With HSE, we obtain for orthorhombic CoTa (space group Immm) a transverse acoustic velocity vT in polycrystalline form of 2.519 km s⁻¹ and a Debye temperature ΘD from the average sound velocity of 349.1 K.
Calculations on GdCN2F (space group Cmcm) (on the lattice of LaCN2F) with GGA-PBEsol yield a computed band gap of 1.50 eV.
Calculations on C6H23N3NiO7S (space group P-1) with rVV10 yield a ΔHf of -0.58 eV per atom.
In the lab, unstrained InSe (rhombohedral, R3m) shows a band gap of 1.32 eV (indirect). With evGW0@r2SCAN, we obtain for 3R-indium monoselenide ((101̄0)-plane biaxial strain: +1.2%) a computed band gap of 1.45 eV.
Calculations on trigonal Fe₅Si (space group P3̄m1) ((0001) biaxial strain, ε∥ = +1%, ε⊥ = 0) with PBEsol+DMFT yield a maximum dynamically screened moment of a d shell in the paramagnetic state of 2.243 μ_B and a largest instantaneous d-shell moment m_inst of 2.555 μ_B.
Calculations on trigonal Bi₂HgAgSr₂ (space group P3m1) ((0001)-plane biaxial strain: +1.5%) with MACE-MPA-0 (machine-learned potential) yield a volume per atom of 32.3 Å3/atom.
Calculations on monoclinic Zn₂BaCs₂S₄ (space group C2/m) with GGA-PBEsol yield a ΔHf of -1.26 eV per atom.
When Pt (Fm-3m) is measured, the volume is 15.08 Å³/atom (diffraction). With GFN1-xTB (tight binding), we obtain for hcp platinum (space group P6₃/mmc) (remark: doubtful: it relaxed to a cell whose proportions differ from the given one's by over 8%) a volume per atom of 17.6 Å3/atom.
Calculations on tetragonal Ta₇Si (space group I4/mmm) with GGA-PBEsol yield a density of states within about 0.2 eV of the Fermi energy of 1.019 states/eV per atom.
With rVV10, we obtain for C4H4TlI3N2 (space group P-1) (at 2 GPa) a volume per atom of 17.7 Å3/atom.
Calculations on tetragonal Cu₃CrTi₄ (space group P4/mmm) with r²SCAN (remark: doubtful: it includes the strain energy of another functional's geometry) yield a ΔHf of -0.04 eV per atom.
Calculations on monoclinic AgCuY₂Se₄ (space group Pm) ((001)-plane biaxial strain: +2.4%) with MS2 yield a computed band gap of 1.39 eV.